## La4Bi3Te (Pmmm)
r2SCAN+SOC results
N(E) within ~0.4 eV of E_F: 0.366 states/eV per atom

## MgLa3O (Pm-3m), -1% uniaxial strain along [001]
GGA-PBEsol results
N(E) within ~0.2 eV of E_F: 0.765 states/eV per atom
E(ε) − E(0): 0.757 meV per atom
uniaxial stress (tension positive): -0.924 GPa

## TiAu4 (I4/m), -3% uniaxial strain along [110]
HSE results
N(E) within ~0.2 eV of E_F: 0.408 states/eV per atom
E(ε) − E(0): 3.874 meV per atom
uniaxial stress (tension positive): -2.761 GPa

## ordered Ta0.3Nb0.7 (C2/m), +1% biaxial strain in the (010) plane
r²SCAN results
length of lattice vector a: 13.77 Å
cell length b: 4.610 Å
c-axis length: 5.779 Å
mass per unit volume: 10.92 g cm⁻³
mean nearest-neighbour distance: 2.835 Å
shortest Ta nearest-neighbour distance: 2.826 Å

## Na2Ga2SeTe3 (Fmm2), -1.2% biaxial strain in the (010) plane
GGA-PBEsol results
average electron effective mass: 0.22 m0

## La2Ir3RhGe4 (P-4m2), at 20 GPa
BLYP results
calculated band gap: 0.00 eV

## Ru7Mo3 (P-6m2)
PET-OMat-S (machine-learned potential) results
bulk elastic modulus: 270 GPa

## Ru2AgCu4 (R3m)
r²SCAN results
N(E) within ~0.2 eV of E_F: 0.798 states/eV per atom

## AgCd5 (I4/mcm)
HSE results
N(E) within ~0.4 eV of E_F: 0.279 states/eV per atom

## ordered MgTe0.5Se2.5 (C2/c)
GGA-PBEsol results
mean atomic volume: 24.8 Å³/atom

## Sb2SSe2 (Cc)
GGA-PBEsol results
remark: doubtful
mass per unit volume: 4.995 g cm⁻³
c-axis length: 7.327 Å

## NbMo3SSe7 (Pm)
rev-vdW-DF2 results
N(E) within ~0.4 eV of E_F: 0.343 states/eV per atom

## β-tungsten trioxide (Pbcn), +1.2% uniaxial strain along [001]
PET-OMat-S (machine-learned potential) results
remark: doubtful
E(ε) − E(0): 1.862 meV per atom
uniaxial stress (tension positive): 3.084 GPa

## Cu4ZrSnSe6 (Cm), on the lattice of Cu4ZrSnS6
r²SCAN results
N(E) within ~0.4 eV of E_F: 0.298 states/eV per atom

## As2Sb2Te3 (R-3m)
rVV10 results
remark: doubtful
N(E) within ~0.2 eV of E_F: 0.112 states/eV per atom

## Sc4GeSe3 (P2/c), -3% biaxial strain in the (001) plane
AM05 results
N(E) within ~0.4 eV of E_F: 0.411 states/eV per atom

## Lu2ZnPtO6 (C2/m)
r²SCAN results
remark: doubtful: two programs disagree under PBEsol
average electron effective mass: 1.71 m0

## HfNbS3Te (P3m1), +0.75% uniaxial strain along [1-100]
r2SCAN+rVV10 results
remark: doubtful
N(E) within ~0.2 eV of E_F: 0.502 states/eV per atom

## ordered Cu2GeSe1.5S1.5 (Pm)
PET-OMAD-S (machine-learned potential) results
remark: without LO-TO splitting
highest phonon wavenumber at q = 0 (without LO–TO splitting): 349 cm-1

## ordered Mg0.4Cd0.4Zn0.2Te (R3m)
GGA-PBEsol results
mean atomic volume: 25.8 Å³/atom

## YTiNbIr2 (I-4m2)
HSE results
bulk elastic modulus: 173 GPa

## Co4Pd3 (I4/mmm)
GGA-PBEsol results
N(E) within ~0.2 eV of E_F: 0.936 states/eV per atom
spin polarisation near the Fermi level: -61.72 %
maximum site-projected spin moment: 1.801 μB

## Ag3CuSe2 (R-3m)
r²SCAN results
average electron effective mass: 0.31 m0

## MnFe3Pd3Ni (Pmm2), +1.6% biaxial strain in the (001) plane
PBEsol+DMFT results
max. long-lived d moment (PM state): 3.818 μB
maximum instantaneous local moment of a d shell: 3.927 μB

## Sc2Ti3N4 (P-3m1)
optPBE-vdW results
mean atomic volume: 11.4 Å³/atom

## ordered AuAl0.5Ga0.5S0.5Se1.5 (P1), on the lattice of Ag2AlGaSSe3
MN15-L results
calculated band gap: 1.86 eV

## delafossite LaCuO2 (R-3m), +0.8% biaxial strain in the (10-10) plane
GGA-PBEsol results
mean atomic volume: 17.8 Å³/atom
observed: unstrained LaCuO2 (R-3m): volume = 18.10 Å³/atom (diffraction)

## FeRu3Al12 (Amm2), -0.75% biaxial strain in the (001) plane
GGA-PBEsol results
E(ε) − E(0): 1.462 meV per atom
mean in-plane stress (negative in compression): -1.803 GPa

## BaTaCoO6 (P312)
MACE-MPA-0 (machine-learned potential) results
bulk elastic modulus: 87 GPa

## ZrCd2 (I4_1/amd), -0.75% biaxial strain in the (001) plane
r²SCAN results
strain along the (001) plane normal: 1.045 %

## C6H12N2S4 (P-1)
PBEsol+D3(BJ) results
remark: without LO-TO splitting
highest phonon wavenumber at q = 0 (without LO–TO splitting): 3063 cm-1

## PbTi3O7 (P2_1/m), -2% uniaxial strain along [100]
HSE results
calculated direct gap E_g,dir: 3.636 eV